Calculated properties

GGA-PBEsol run on Ag3Au2 (space group Immm, orthorhombic), (010) facet, 6.1 Å thick finished: DOS near EF (about ±0.2 eV) = 0.302 states/eV per atom
r2SCAN+rVV10 run on CoFe3 (space group P4/nmm, tetragonal), neutral iron vacancy (site 1 of 3), 32-atom cell, Co-rich growth conditions (remark: doubtful: it includes the strain energy of another functional's geometry) finished: formation enthalpy = 2.2 eV
r²SCAN run on ordered Mg0.5Zn0.5O (space group I41/amd, tetragonal), (001) facet, 10.6 Å thick finished: surface energy γ = 0.9 J m-2
r²SCAN run on Pb6CdSnS8 (space group P2/m), neutral Sn interstitial, 32-atom cell finished: greatest distance moved by any host atom = 3.174 Å
r2SCAN+D3(BJ) run on SnLu2Cl2 (space group P-3m1, trigonal), freestanding sheet, 1L finished: nearest-neighbor distance averaged over all atoms = 2.817 Å, thickness excluding van der Waals radii = 6.485 Å, a-axis lattice constant = 4.077 Å
GGA-PBEsol run on rock-salt SnSe (space group Fm-3m), (001) surface, 14.9 Å film finished: EA = 4.0 eV [lab value: SnSe (orthorhombic (GeS-type, Pnma)): electron affinity = 4.03 eV ((100) face, photoemission plus optical absorption)]
BEEF-vdW run on Al2CoRh (space group P4/mmm, tetragonal) finished: ΔEf = -0.8 eV atom⁻¹
mTASK run on Zn2SbPI2 (space group Pm, monoclinic) finished: E_onset (α = 10 μm⁻¹) = 3.137 eV, reflectivity at 589 nm = 19.09 %, RI at 589 nm = 2.551, extinction coefficient k at 589 nm = 0.025, RI at 193 nm = 2.053, extinction coefficient k at 193 nm = 1.612
HSE run on Pd2InAl, (110) film, about 9 Å thick, with Hf for the outermost Al finished: electron work function = 4.1 eV
MS-PBEl run on YLaS2 (space group R-3m, rhombohedral), (11-20) facet, 7.9 Å thick finished: electron work function = 2.2 eV
N12 run on VAl2O5 (space group Cmcm, orthorhombic) finished: theoretical electronic band gap = 0.0 eV
GGA-PBEsol run on ordered AgInTe0.5S1.5 (space group C2, monoclinic) finished: V/N = 26 Å3/atom